Computed values

When NiYSi (Pnma, #62) (compare: structure) is calculated with RPBE, the V0 (RPBE) is 17.58 Å³ per atom and the formation energy computed using the RPBE functional is -0.800 eV/atom.

When GaAu (Pnma, #62) is calculated with PBEsol, the shear modulus G is 27 GPa and the elastic modulus is 74 GPa.

When a (1 0 0)-oriented MgAgAs-type BiPtPr surface is calculated with r2SCAN, the vacuum work function is 3.71 eV.

We ran r²SCAN+rVV10 on a (0 0 1)-oriented Pt2S3 surface (Pmmn, #59) and found that its vacuum work function is 4.54 eV.

We ran r2SCAN on AlIr3Re2 (Cmmm, #65) and found that its ρ is 18.74 g/cm3, its formation energy ΔEcp relative to the most competing phases is 219 meV/atom, its E_coh is 6.95 eV/atom and its total DOS at the Fermi energy is 0.68 per eV per atom.

We ran r²SCAN+rVV10 on Th3B2C3 (P2/m, #10) and found that its net spin moment is 0.00 μB per atom.

We ran r2SCAN on Co3Mn5 (P4/mmm, #123) and found that its maximum local magnetic moment is 3.47 μB, its volume magnetization μ0M is 1.60 T and its spin polarization ratio at the Fermi energy (absolute value) is 64 %.

We ran r2SCAN on Ga2Nb3C (P4_132, #213) and found that its shear modulus G is 114 GPa and its elastic modulus is 287 GPa.

Experimentally, KPF6 (Pa-3) has a volume of 14.32 Å³/atom (diffraction). We ran r2SCAN on KPF6 (Fm-3m) and found that its cell volume per atom is 19.2 Å³ per atom.

We ran AFQMC on cohesion (against r²SCAN) on Ba2ZnMoO6 (Fm-3m) and found that its AFQMC correction to the cohesive energy is -0.02 eV/atom.

We ran r2SCAN on AlMg (P4/mmm, #123) and found that its compression modulus is 61 GPa.

When perovskite TiMnO3 is calculated with HSE06, the computed smallest valence-to-conduction band separation at the same k-point is 2.87 eV.

When RbBiSe2 (R-3m) is calculated with r²SCAN+rVV10, the reaction energy for release of solid selenium is 1.05 eV per Se atom.

When a (1 1 0)-oriented Rb2TeS4 surface (C2/m, #12) is calculated with r²SCAN+rVV10, the surface energy is 0.27 J/m².

When Zn5Mn2 (C2/c, #15) is calculated with r2SCAN, the cell volume per atom is 14.1 Å³ per atom.

We ran r2SCAN on AuLaTe2 (P-42_1m, #113) (spin-paired calculation) and found that its ρ is 7.55 g/cm3 and its E_coh is 4.07 eV/atom.

We ran r2SCAN on TiMnSr3O7 (Cmcm, #63) and found that its E_form is -3.07 eV/atom.

When Si2Te (Pmmn, #59) is calculated with r²SCAN+rVV10, the ρ is 4.05 g/cm3, the formation energy ΔEcp relative to the most competing phases is 129 meV/atom, the E_coh is 3.97 eV/atom and the total DOS at the Fermi energy is 0.12 per eV per atom.

We ran r²SCAN+U on a (01-12)-oriented FeInB2O6 surface (R-3, #148) and found that its surface energy is 1.06 J/m².

We ran an optimally tuned hybrid (PBE-based, with a spin-orbit correction) on NbAu2CuTe4 (P-42m, #111) and found that its offset of the lowest direct gap above the band gap, calculated with the optimally tuned hybrid is 0.50 eV.

When Ba2HOI (Cmme, #67) is calculated with r²SCAN+rVV10, the E_form is -2.06 eV/atom.

We ran HSEsol on MoWO4 (P-1, #2) and found that its net spin moment is 0.00 μB per atom.

When Sr2Ba3Cl10 (R-3m, #166) is calculated with HSE06, the cell volume per atom is 31.2 Å³ per atom.

We ran PBEsol+DMFT at 600 K with a fixed double counting, paramagnetic on GaCo6Y12 (Im-3, #204) and found that its DMFT bandgap Eg in the PM phase is 0.0 eV, its DMFT mass renormalization is 1.18, its DMFT electronic specific heat coefficient per formula unit is 42.2 mJ/(mol K²), its largest equal-time local moment along one axis in DMFT is 1.42 μB and its largest long-time local moment (z component, paramagnetic DMFT) is 0.15 μB.

We ran r²SCAN+rVV10 on CaZn2N2 (P-3m1) and found that its ρ is 5.44 g/cm3, its formation energy ΔEcp relative to the most competing phases is -108 meV/atom and its E_coh is 3.63 eV/atom.

When V5P2N (Pbam, #55) is calculated with LDA, the ρ is 6.25 g/cm3, the formation energy ΔEcp relative to the most competing phases is 4 meV/atom and the total DOS at the Fermi energy is 0.48 per eV per atom.

When CeCo4B4 (P42/nmc) is calculated with r2SCAN, the E_form is -0.39 eV/atom.

We ran r2SCAN on Y2CoRu3 (R-3m) and found that its net spin moment is 0.14 μB per atom.

When Ca5(BO3)3F (Cm) is calculated with r2SCAN, the ρ is 2.91 g/cm3, the formation energy ΔEcp relative to the most competing phases is 4 meV/atom and the E_coh is 6.31 eV/atom.

We ran r²SCAN+rVV10 on AlNaTe2 (I4/mcm, #140) and found that its cell volume per atom is 28.7 Å³ per atom.

We ran r2SCAN on Sc2TeSe2 (Immm, #71) and found that its compression modulus is 47 GPa.

When C17H17O2N (P-1) is calculated with r²SCAN+D4, the compression modulus is 9 GPa.